Calculated properties

We ran DFT (LDA) on a (11-20)-oriented CuPt-type In0.5Al0.5P surface (6.1 Å thick film) and found that its theoretical smallest valence-to-conduction band gap at the same k-point is 0.580 eV. Experiment gives In0.5Al0.5P (alloy, F-43m) a smallest direct gap of 2.61 eV (film, 6e+17 carriers per cm³, p-type cladding layer in laser structure, photoreflectance).
When a (11-20)-oriented Si3C surface [P3m1] (6.8 Å thick film) is calculated with PBE+D3(BJ), the theoretical smallest valence-to-conduction band gap at the same k-point is 0.594 eV.
When tetragonal SrTiO3 [I4/mcm] is calculated with hybrid DFT (HSE06), the theoretical smallest valence-to-conduction band gap at the same k-point is 3.475 eV. When it is measured, the band gap is 3.26 eV (perovskite, single crystal, 3 K, optical absorption).
When a (0001)-oriented alpha-quartz GeO2 surface (5.8 Å thick film) is calculated with PBE0@PBE, the theoretical smallest valence-to-conduction band gap at the same k-point is 4.564 eV. When bulk GeO2 (hexagonal, quartz type, P3121) is measured, the band gap is 6.6 eV.
When a (010)-oriented ordered Hf0.5Zr0.5O2 surface [Pmmn] (7.2 Å thick film) is calculated with RPBE, the theoretical smallest valence-to-conduction band gap at the same k-point is 3.690 eV.
When Au2SO4 [Fddd] is calculated with r2SCAN+D3(BJ), the theoretical smallest valence-to-conduction band gap at the same k-point is 1.554 eV.
We ran DFT (PBE) on the (11-20) surface of Cd5SeTe4 [R3m] (9.2 Å film) and found that its theoretical smallest valence-to-conduction band gap at the same k-point is 1.335 eV. Experiment gives bulk Cd5SeTe4 (alloy, F-43m) a band gap of 1.43 eV (photoluminescence).
We ran PBE+D4 on a (110)-oriented GaP surface (7.7 Å thick film) and found that its theoretical smallest valence-to-conduction band gap at the same k-point is 1.852 eV. When bulk GaP (zincblende, F-43m) is measured, the smallest direct gap is 2.78 eV (300 K, at zone centre).
We ran DFT (PBE) on a (11-20)-oriented Cd2PCl surface [P3m1] (6.4 Å thick film) and found that its theoretical smallest valence-to-conduction band gap at the same k-point is 1.295 eV.
We ran HSE06@PBE on ordered Mg0.25Cd0.25Zn0.5Te [Cm] and found that its theoretical smallest valence-to-conduction band gap at the same k-point is 1.873 eV.
We ran hybrid DFT (HSE06) on chalcopyrite LiInTe2 and found that its theoretical smallest valence-to-conduction band gap at the same k-point is 2.138 eV. Experimentally, it has a band gap of 1.5 eV (tetragonal, direct).
We ran HSE06@PBE on a (110)-oriented NaCl-type CsI surface (8.3 Å thick film) and found that its theoretical smallest valence-to-conduction band gap at the same k-point is 4.102 eV. Experiment gives bulk CsI (Pm-3m) a band gap of 6.37 eV.
When a (10-10)-oriented wurtzite ZnS surface [P63mc] (16.4 Å thick film) is calculated with HSE06@PBE, the theoretical smallest valence-to-conduction band gap at the same k-point is 3.470 eV. Measurements on bulk ZnS (2H, P63mc) find a band gap of 3.91 eV (2 K, gap at Gamma).
When a (110)-oriented Na2LiGaAs2 surface [Cmce] (13.9 Å thick film) is calculated with DFT (LDA), the theoretical smallest valence-to-conduction band gap at the same k-point is 0.680 eV.
We ran DFT (LDA) on the (100) surface of anhydrite (CaSO4) [Cmcm] (3.5 Å film) and found that its theoretical smallest valence-to-conduction band gap at the same k-point is 5.110 eV.
We ran HSE06@PBE on SrCdSbF [P4/nmm] and found that its theoretical smallest valence-to-conduction band gap at the same k-point is 1.363 eV.
We ran HSE06@PBE on a (11-20)-oriented Cd2MgSeTe2 surface [P3m1] (6.8 Å thick film) and found that its theoretical smallest valence-to-conduction band gap at the same k-point is 2.349 eV.
We ran HSE06@PBE on a (001)-oriented monoclinic GaAlO3 surface (5.6 Å thick film) and found that its theoretical smallest valence-to-conduction band gap at the same k-point is 3.544 eV. As measured, GaAlO3 (alloy, R-3c) has a band gap of 6.45 eV (film, XPS energy-loss onset).
We ran PBE+D3(BJ) on a 2D sheet of BiSb3Se3Te3 [Cm] (thickness of 2 layers) and found that its theoretical smallest valence-to-conduction band gap at the same k-point is 0.381 eV.
When a sheet of InGaSSe [R3m] (1 layer) is calculated with PBE0@PBE, the theoretical smallest valence-to-conduction band gap at the same k-point is 2.941 eV.
When ordered Cd0.5Zn0.5Se [Cm] is calculated with PBE0@PBE, the theoretical smallest valence-to-conduction band gap at the same k-point is 2.479 eV. In experiments on Cd0.5Zn0.5Se (alloy, F-43m), the band gap is 2.1 eV (experimental value quoted from Adachi's 2009 compilation).
When a (001) surface slab of KI (ca. 10 Å thick, outermost potassium exchanged for sodium) is calculated with hybrid DFT (HSE06), the theoretical smallest valence-to-conduction band gap at the same k-point is 4.496 eV.
When a (11-20)-oriented ordered Ga0.6Al0.4P0.6As0.4 surface [R3m] (7.8 Å thick film) is calculated with DFT (PBE), the theoretical smallest valence-to-conduction band gap at the same k-point is 1.535 eV.
When a (010)-oriented ordered Al0.75Ga0.25P surface [Cm] (7.7 Å thick film) is calculated with DFT (PBE), the theoretical smallest valence-to-conduction band gap at the same k-point is 1.883 eV.